First-principles data

According to DFT (PBEsol), Zr$_2$PtAl$_3$ [Cmmm] (remark: without LO-TO splitting) has a top zone-centre optical mode of 319 1/cm.
According to r2SCAN meta-GGA, orthorhombic potassium niobate ((010) in-plane biaxial strain of +0.8%) (remark: without LO-TO splitting) has a top zone-centre optical mode of 607 1/cm. Experiment gives unstrained KNbO3 (orthorhombic perovskite, Amm2) a highest zone-centre phonon of 602 cm⁻¹ (ceramic, 300 K, Raman scattering).
At the MACE-MPA-0 (machine-learned potential) level, Cs$_2$SrMnBr$_6$ [Fm-3m] (remark: without LO-TO splitting) shows a top zone-centre optical mode of 167 1/cm.
At the MACE-MPA-0 (machine-learned potential) level, MnAu5 [P-62m] (remark: without LO-TO splitting) shows a top zone-centre optical mode of 143 1/cm.
According to PET-OMat-S (machine-learned potential), Ti$_4$PtLi [P4/mmm] ((110) in-plane biaxial strain of -1.6%) (remark: without LO-TO splitting) has a top zone-centre optical mode of 388 1/cm.
According to HSE06 hybrid DFT, Hf$_2$CrN [P6$_3$/mmc] (remark: not the ground state; doubtful; without LO-TO splitting) has a top zone-centre optical mode of 526 1/cm.
According to DFT (PBEsol), Y$_2$ScInN$_4$ [Cmmm] (remark: without LO-TO splitting) has a top zone-centre optical mode of 615 1/cm.
According to DFT (PBEsol), LiThNSe [R-3m] (+4.5% shear deformation between [11-20] and [1-100]) (remark: without LO-TO splitting) has a top zone-centre optical mode of 557 1/cm.
According to DFT (PBEsol), Ra$_2$SrCaBr$_8$ [C2/m] (uniaxial strain ε = +1% along [010]) (remark: without LO-TO splitting) has a top zone-centre optical mode of 157 1/cm.
According to PBEsol0, KIrSe$_2$ [P-3m1] (remark: without LO-TO splitting) has a top zone-centre optical mode of 237 1/cm.
According to DFT (PBEsol), Al$_4$As$_3$Bi [Amm2] (keeping the Ga$_4$As$_3$Bi lattice) (remark: without LO-TO splitting) has a top zone-centre optical mode of 362 1/cm.
At the r2SCAN meta-GGA level, Pb5SSe2Te2 [R3m] (remark: without LO-TO splitting) shows a top zone-centre optical mode of 196 1/cm.
At the r2SCAN meta-GGA level, Be$_3$MgSeTe$_3$ [R3m] (-2.4% [0001] uniaxial strain, lateral dimensions fixed) (remark: without LO-TO splitting) shows a top zone-centre optical mode of 553 1/cm.
At the DFT (PBEsol) level, GaInPSb [I2$_1$2$_1$2$_1$] (remark: without LO-TO splitting) shows a top zone-centre optical mode of 317 1/cm.
At the r2SCAN meta-GGA level, CuAu-ordered Ga$_{0.5}$Al$_{0.5}$N (remark: without LO-TO splitting) shows a top zone-centre optical mode of 709 1/cm.
According to DFT (PBEsol), AgInSb$_2$ [Pmm2] (remark: without LO-TO splitting) has a top zone-centre optical mode of 103 1/cm.
At the DFT (PBEsol) level, Ti$_2$Tl [I4/mmm] (remark: without LO-TO splitting) shows a top zone-centre optical mode of 269 1/cm.
At the r2SCAN meta-GGA level, Sr$_4$ZnIn [P4/mmm] (uniaxial strain ε = -1.2% along [001]) (remark: without LO-TO splitting) shows a top zone-centre optical mode of 112 1/cm.
According to DFT (PBEsol), rhombohedral lithium niobate [R3c] ((0001) in-plane biaxial strain of +1%) (remark: without LO-TO splitting) has a top zone-centre optical mode of 872 1/cm. Measurements on unstrained LiNbO3 (R-3) find a highest zone-centre phonon of 738 cm⁻¹ (powder, Raman scattering).
At the DFT-LDA level, LaAuO2 [R-3m] (+1.5% biaxial strain in the (0001) plane) (remark: without LO-TO splitting) shows a top zone-centre optical mode of 657 1/cm.
According to PET-OMat-S (machine-learned potential), Ti$_4$N [Pm-3m] (remark: without LO-TO splitting) has a top zone-centre optical mode of 595 1/cm.
At the vdW-DF2 level, Ca2CuO2F2 [I4/mmm] (remark: without LO-TO splitting) shows a top zone-centre optical mode of 630 1/cm.
At the optB88-vdW level, AuCuGa2Te4 [I-42m] (remark: doubtful: the pseudopotential, basis or grid may have caused an error; without LO-TO splitting) shows a top zone-centre optical mode of 225 1/cm.
At the HSE06 hybrid DFT level, W$_2$SiP [P4mm] (remark: without LO-TO splitting) shows a top zone-centre optical mode of 394 1/cm.